Calculated properties

Bi4Cu3Gd3 [I-43d, No. 220] by PBE+U -> formation energy -0.5 eV/atom
ZrHfSe4, isolated sheet, uniaxially strained by +3% along a shortest lattice vector by r2SCAN meta-GGA -> electron affinity 5.0 eV
SnGe3 [P63mc] by GFN1-xTB (tight binding) (remark: without LO-TO splitting) -> highest zone-center phonon 237 cm-1
CoFe [Pm-3m, No. 221] by GGA-PBEsol -> magnetic moment 2.2 μB/atom [experiment: saturation moment per atom 2.35 μB (CuZn type, 0 K, ordered state)]
cubic lithium bismuthide by GGA-PBEsol -> volume 19 Å³/atom
GaInP2 [P-4m2, No. 115], in the unit cell of InGaAs2 by PET-OMAD-S (machine-learned potential) -> lowest optical phonon at the zone centre (negative if imaginary) 81.17 cm⁻¹
fluorite-type Sn2Pt, (001)-plane biaxial strain: -1.6% by GGA-PBE -> lowest optical phonon at the zone centre (negative if imaginary) 124.0 cm⁻¹
Ru2CaSrO6 [I-42m, No. 121] by SevenNet-0 (machine-learned potential) (remark: without LO-TO splitting) -> highest zone-center phonon 552 cm-1
MgSnSTe [R3m, No. 160], (0001)-plane biaxial strain: -0.5% by HSE06@PBE -> theoretical smallest direct gap 1.266 eV
Pt3NiCu8 [Pmmm], -0.75% uniaxial strain along [100] by GGA-PBEsol -> volume 12 Å³/atom
ZnMnV [Ama2, No. 40] by PET-OMat-S (machine-learned potential) -> shear modulus (Hill average) 42.72 GPa, Young's modulus (Hill average) 114.4 GPa
W3NbS3Se5 [Cm, No. 8], uniaxial strain ε = -1% along [001] by PBE+D3(BJ) -> volume 19 Å³/atom
rubidium graphite (RbC8) [P6/mmm, No. 191], +2% [0001] uniaxial strain, lateral dimensions fixed by DFT-LDA -> mean distance to the nearest neighbour 1.616 Å, shortest distance from C to its first shell of neighbours 1.424 Å, longest distance from C to its first shell of neighbours 1.425 Å
AlGaP2 [P3m1, No. 156] by PET-MAD-S 1.6 (machine-learned potential) -> elastic constant C44 40.28 GPa, Poisson's ratio (Hill average) 0.248, Vickers hardness (empirical estimate) 7.395 GPa, longitudinal speed of sound in a polycrystal 6.731 km/s, transverse speed of sound in a polycrystal 3.898 km/s, elastic Debye temperature 471.1 K
IrNi3SiGe3 [Pm] by vdW-DF-cx (remark: doubtful: it includes the strain energy of another functional's geometry) -> formation energy -0.4 eV/atom
Ni2RuGe [Fm-3m, No. 225], in the unit cell of RuNi2Cd by GGA-PBEsol -> magnetic moment 0.2 μB/atom
PbSn3O4 [Cm, No. 8] by r²SCAN0 -> theoretical band gap 3.0 eV
Sc2YN3 [I4/mmm, No. 139] by r2SCAN meta-GGA -> bulk modulus 190 GPa
MoW3S3Se5 [P3m1, No. 156] by CHGNet 0.3.0+D3(BJ) (machine-learned potential) -> volume 19 Å³/atom
boron arsenide (BAs) [P6_3/mmc, No. 194], (0001)-plane biaxial strain: +1.5% by rev-vdW-DF2 (remark: without LO-TO splitting) -> highest zone-center phonon 766 cm-1 [experiment: unstrained BAs (zinc blende, F-43m): highest zone-centre phonon 698 cm⁻¹ (single crystal, 294 K, Raman spectroscopy)]
Au2AgIn [P-6m2], at 0.5 GPa by GGA-PBE -> density of states within about 0.4 eV of the Fermi level 0.334 states/eV per atom
CGeSi4 [Imm2] by PET-MAD-S 1.6 (machine-learned potential) -> shear modulus (Hill average) 66.91 GPa, Young's modulus (Hill average) 167.1 GPa
Zn4SSe2Te [Ama2, No. 40] by GGA-PBE -> volume 24 Å³/atom
Ti2SSe3, isolated sheet by r2SCAN meta-GGA -> electron affinity 5.7 eV